First-principles data

SevenNet-l3i5 (machine-learned potential) predicts that Sr3Lu4O9 (R32) has a V/N of 15.5 Å³/atom. SevenNet-0 (machine-learned potential) predicts that SrCuScN (P4/nmm) has a V/N of 19.9 Å³/atom. DFT-LDA predicts that GeBi2Se4 (R3m) has a V/N of 25.5 Å³/atom. PET-MAD-S 1.6 (machine-learned potential) predicts that Rb2CaBr4 (C2/m) has a V/N of 35.5 Å³/atom. r2SCAN+D3(BJ) predicts that Hf2Zr2S7Se (Cm) has a V/N of 22.8 Å³/atom. rVV10 predicts that ZrTiSe2Te2 (Pm) has a V/N of 27.1 Å³/atom. GGA-PBEsol predicts that Zr2RuRh (Amm2) has a V/N of 17.4 Å³/atom. r²SCAN predicts that InAu3Sb (Pmmn) has a V/N of 21.4 Å³/atom. Experimentally, CsIO3 (R3m) has a volume of 20.37 Å³/atom (296 K, diffraction). SOGGA gives CsIO3 (Pmn21) a V/N of 19.3 Å³/atom. GGA-PBEsol gives KLaSSe (R3m) a V/N of 29.7 Å³/atom. r²SCAN gives ordered AgAl0.25In0.25Ga0.5S2 (C2/m) a V/N of 21.1 Å³/atom. GGA-PBEsol predicts that SnGe (P63mc) has a V/N of 28.5 Å³/atom. HSE gives Sc3Ag2RhGe3 (Amm2) a V/N of 17.8 Å³/atom. r²SCAN predicts that BaCaLa (P4/nmm) has a V/N of 47.9 Å³/atom. HSE predicts that RbZnInAs2 (C2/m) has a V/N of 29.6 Å³/atom. Stillinger-Weber (force field) predicts that ordered Hg0.25Zn0.75S0.75Te0.125Se0.125 (Pm) has a V/N of 22.3 Å³/atom. MACE-MPA-0 (machine-learned potential) predicts that ordered Cs0.25Rb0.75AuO (Imm2) has a V/N of 26.1 Å³/atom. r2SCAN+D3(BJ) gives Nb3VSe8 (Imm2) (remark: doubtful) a V/N of 22.0 Å³/atom. PET-OMat-S (machine-learned potential) predicts that LaIr2Al2 (P4/nmm) has a V/N of 19.1 Å³/atom. GGA-PBEsol gives MgHf2O5 (Cmcm) a V/N of 13.1 Å³/atom. r²SCAN gives FeCo3Pd2 (P3m1) a V/N of 12.6 Å³/atom. GGA-PBEsol gives ZrHf2Se (Cmcm) a V/N of 19.7 Å³/atom. GGA-PBEsol predicts that CuAgCdI4 (C2) has a V/N of 33.9 Å³/atom. GGA-PBEsol gives VRuRhZn (F-43m) a V/N of 13.1 Å³/atom. In experiments on PtTe (P63/mmc), the volume is 19.93 Å³/atom (diffraction). SevenNet-0 (machine-learned potential) predicts that PtTe (P42/mmc) has a V/N of 26.6 Å³/atom. r²SCAN gives V12Ir3Rh (Fm-3) a V/N of 13.5 Å³/atom. r²SCAN predicts that CdZn2O3 (I4/mmm) has a V/N of 11.1 Å³/atom. PET-MAD-S 1.6 (machine-learned potential) predicts that CdBe3Te4 (I-42m) has a V/N of 25.4 Å³/atom. GGA-PBEsol predicts that TlSO2F (P21/m) has a V/N of 18.7 Å³/atom. MACE-MPA-0+D3(BJ) (machine-learned potential) gives La4PbGeI4 (C2/m) a V/N of 37.5 Å³/atom. TM predicts that Hf2VSi2Ge (Cmmm) has a V/N of 15.8 Å³/atom. EAM (force field) gives FePd2Cu (P4/mmm) (remark: doubtful: it relaxed to a cell whose proportions differ from the given one's by over 8%) a V/N of 13.4 Å³/atom.